Computed values

LaYPd2Ga2 (space group P-3m1), on the lattice of LaScPd2Ga2
functional: HSE
DOS near E_F (about ±0.2 eV): 0.520 states/eV per atom

LiNbO3-type MgTiO3 (space group R3c), +1% biaxial strain in the (10-10) plane
functional: DFT-LDA
energy difference ΔE with respect to the unstrained lattice: 2.000 meV/atom
mean in-plane stress σ_∥ (positive = tensile): 3.175 GPa

tetragonal B2 N1 Ni2 Sr1 (space group I4/mmm, #139)
functional: GGA-PBEsol
remark: without LO-TO splitting
maximum zone-center phonon frequency (no LO-TO splitting): 1194 cm-1

Ru4NiPd3Si4 (space group I-42m)
functional: r²SCAN
DOS near E_F (about ±0.4 eV): 0.663 states/eV per atom
DOS spin polarization near E_F: -17.85 %
highest spin moment of any atom: 0.746 μB

Rb2NaAlH6 (space group Fm-3m)
functional: r²SCAN
volume per atom: 14.2 A^3/atom

tetragonal ordered Hf0.5Zr0.5O2 (space group P-4m2, #115), at 5 GPa
functional: GGA-PBEsol
remark: without LO-TO splitting
maximum zone-center phonon frequency (no LO-TO splitting): 675 cm-1

MgTlBiCl6 (space group P312), +1.2% biaxial strain in the (11-20) plane
functional: r²SCAN
lattice parameter a: 6.871 Å
c-axis length: 7.027 Å
density ρ: 3.806 g/cm3
⟨d_NN⟩: 2.625 Å
distance from bismuth to the closest atom in its first coordination shell: 2.721 Å
longest Bi bond length in the first coordination shell: 2.734 Å

monoclinic Ga4 N3 P1 (space group Pm, #6)
functional: HSE
formation enthalpy: -0.33 eV atom⁻¹

CaMnS2O8 (space group C2/m)
functional: r²SCAN0
net magnetic moment μ: 0.42 Bohr magnetons per atom

hexagonal La1 Mg1 Sn1 (space group P6_3/mmc, #194)
functional: HSE
calculated E_gap: 0.00 eV

monoclinic Al1 Bi1 O3 (space group C2/m, #12), under biaxial strain of -1% in the (001) plane
functional: DD-r²SCANH
calculated E_gap: 4.41 eV

tetragonal ordered Mg0.6Zn0.4Te (space group I-4m2, #119), at the lattice parameters of Cd3Zn2Te5
functional: HSE
calculated E_g (direct): 2.485 eV

trigonal Ru1 Zr2 (space group P-3m1, #164)
functional: GGA-PBEsol
remark: without LO-TO splitting
maximum zone-center phonon frequency (no LO-TO splitting): 214 cm-1

hexagonal barium oxide (space group P6_3/m, #176)
functional: r²SCAN
Hill shear modulus: 6.91 GPa
isotropic Young's modulus in the Voigt–Reuss–Hill (VRH) scheme: 19.52 GPa
total-energy difference E − E_P63/mmc: 136.9 meV/atom
ν_VRH: 0.413
longitudinal sound velocity v_l (polycrystalline): 3.415 km s⁻¹
measured: BaO (Fm-3m): shear modulus = 36.7 GPa, Poisson's ratio = 0.297 (isotropic average of measured elastic constants); BaO (rock salt, Fm-3m): longitudinal speed of sound = 4.489 km/s (280 K, adiabatic, Hill average of single-crystal constants, ultrasonic pulse)

Ru2GeAl (space group P4/mmm)
functional: optB86b-vdW
DOS near E_F (about ±0.2 eV): 0.501 states/eV per atom
⟨v_F⟩: 4.747 10⁵ m/s

monoclinic ordered Sr3As1.5P0.5 (space group Cm, #8)
functional: GGA-PBEsol
average distance between P and its 8 nearest neighbours: 3.210 Å
average distance between As and its 8 nearest neighbours: 3.234 Å

monoclinic Cd1 Mg1 Se3 Zn1 (space group Cm, #8)
functional: r²SCAN
density ρ: 4.702 g/cm3
⟨d_NN⟩: 2.509 Å
lattice parameter a: 13.87 Å
b-axis length: 4.168 Å
c-axis length: 5.930 Å
β (conventional cell): 115.3 degrees

triclinic Al1 Cd1 Ga1 Se3 Te1 (space group P1, #1), under biaxial strain of +1.5% in the (100) plane
functional: PET-MAD-S 1.6+D3(BJ) (machine-learned potential)
energy difference ΔE with respect to the unstrained lattice: 2.627 meV/atom
mean in-plane stress σ_∥ (positive = tensile): 1.021 GPa

tetragonal Nb1 Zn3 Zr4 (space group P4/mmm, #123)
functional: PET-OMat-S (machine-learned potential)
remark: without LO-TO splitting
maximum zone-center phonon frequency (no LO-TO splitting): 208 cm-1

β-magnesium silicide, applied [001]–[110] shear of +3%
functional: GGA-PBEsol
energy difference ΔE with respect to the unstrained lattice: 2.709 meV/atom
τ_shear: 1.336 GPa

trigonal In2 N3 Sc1 (space group P-3m1, #164), under biaxial strain of -1.5% in the (0001) plane
functional: r²SCAN
volume per atom: 12.0 A^3/atom

tetragonal Cu1 Ti2 V1 (space group P4_2/mmc, #131), at the lattice parameters of Ti2VAu
functional: r²SCAN
remark: without LO-TO splitting
maximum zone-center phonon frequency (no LO-TO splitting): 326 cm-1

orthorhombic Al3 As2 P1 (space group Imm2, #44)
functional: rev-vdW-DF2
m_h* (harmonic average over directions): 0.276 m₀

orthorhombic Pd1 Sn2 (space group Pnnm, #58)
functional: GGA-PBEsol
min. optical phonon freq. at Γ (imag. as negative): 43.28 cm-1
dimensionless electron–phonon coupling λ_el-ph: 0.483
electron mean free path (EMFP) at 300 K: 7.530 nm

tetragonal Al1 Ga1 O4 S2 Y2 (space group I4mm, #107)
functional: WC
formation enthalpy: -2.76 eV atom⁻¹

LiK2Rb2F5 (space group C2/m)
functional: GGA-PBEsol
min. optical phonon freq. at Γ (imag. as negative): -182.1 cm-1
average high-frequency dielectric constant: 2.106
n_avg (long-wavelength limit, mean over directions): 1.451

tetragonal ordered Ba0.25Ca0.75Se (space group P4/mmm, #123)
functional: r²SCAN
remark: without LO-TO splitting
maximum zone-center phonon frequency (no LO-TO splitting): 229 cm-1

Sn5GeSi3C (space group Cm), -4.5% biaxial strain in the (001) plane
functional: PET-OMat-S (machine-learned potential)
energy difference ΔE with respect to the unstrained lattice: 35.11 meV/atom
mean in-plane stress σ_∥ (positive = tensile): -5.046 GPa

hexagonal In1 K1 O2 (space group P6_3/mmc, #194)
functional: r²SCAN
average electron effective mass: 0.33 m₀

Rb4PdPtSe4 (space group C2/m)
functional: rSCAN
remark: doubtful: it includes the strain energy of another functional's geometry
formation enthalpy: -1.02 eV atom⁻¹

tetragonal Bi4 Mg1 Zn3 Zr4 (space group I4mm, #107)
functional: PET-OMAD-S (machine-learned potential)
Hill shear modulus: 30.15 GPa
isotropic Young's modulus in the Voigt–Reuss–Hill (VRH) scheme: 78.12 GPa
highest Gamma-point phonon wavenumber of the calculated cell: 281.5 cm-1
MgZrBi–ZnZrBi mixing energy (P4/nmm endmembers as reference): 13.05 meV/atom
ν_VRH: 0.296
longitudinal sound velocity v_l (polycrystalline): 3.456 km s⁻¹

tetragonal Hg2 Mg2 Se3 Te1 (space group P-4m2, #115), under biaxial strain of +1.6% in the (100) plane
functional: r²SCAN
min. optical phonon freq. at Γ (imag. as negative): 12.98 cm-1